First-principles data

We ran r²SCAN on fcc Pt and found that its volume is 15.3 Å3/atom. Experiment gives it a volume of 15.08 Å³/atom (diffraction).
When trigonal Zr2NbO6 in P-3m1 is calculated with GGA-PBE, the volume is 10.9 Å3/atom.
When LiRuIn2 in Fm-3m is calculated with GGA-PBE, the volume is 17.6 Å3/atom. When it is measured, the volume is 16.69 Å³/atom (diffraction).
When orthorhombic MoW in Cmmm is calculated with RPBE, the volume is 16.1 Å3/atom.
We ran GGA-PBEsol on Co3NiSi4 in R3 (+1.5% biaxial strain in the (0001) plane) and found that its volume is 10.9 Å3/atom.
We ran LDA on Sc2Sb2SeTe5 in Cm and found that its volume is 29.4 Å3/atom.
When tetragonal TiMgO3 in I4/mcm (at 4 gigapascals) is calculated with GGA-PBE, the volume is 10.4 Å3/atom. In the lab, TiMgO3 (R-3) at ambient pressure shows a volume of 10.26 Å³/atom (diffraction).
When rhombohedral GaIn2ScO6 in R3 is calculated with MACE-MPA-0 (machine-learned potential), the volume is 12.1 Å3/atom.
When tetragonal TiSrO3 in P4mm is calculated with MACE-MPA-0 (machine-learned potential), the volume is 12.3 Å3/atom. As measured, TiSrO3 (Pm-3m) has a volume of 11.85 Å³/atom (diffraction).
When α-Bi is calculated with GGA-PBEsol, the volume is 34.4 Å3/atom. In the lab, Bi (R-3m) shows a volume of 35.39 Å³/atom (diffraction).
When ellisite (Tl3AsS3) in R3m is calculated with GGA-PBEsol, the volume is 25.6 Å3/atom. Experiment gives it a volume of 26.41 Å³/atom (diffraction).
When monoclinic AlGa3N4 in Pm is calculated with PET-OMAD-S (machine-learned potential), the volume is 11.2 Å3/atom.
When orthorhombic Mo10Ge3Si3 in Fmm2 (uniaxially strained by -2.4% along [100]) is calculated with MACE-MPA-0 (machine-learned potential), the volume is 14.4 Å3/atom.
We ran MACE-MPA-0 (machine-learned potential) on MnFePdNi5 in Immm (+1.2% biaxial strain in the (010) plane) and found that its volume is 12.2 Å3/atom.
We ran PET-OMat-S (machine-learned potential) on tetragonal GaSc2YN4 in I4/mmm and found that its volume is 12.1 Å3/atom.
We ran GGA-PBEsol on 10H-ZnS in P63mc (-2% uniaxial strain along [1-100]) and found that its volume is 19.0 Å3/atom. Experimentally, unstrained ZnS (10-layer polytype, P63mc) has a volume of 19.76 Å³/atom (diffraction).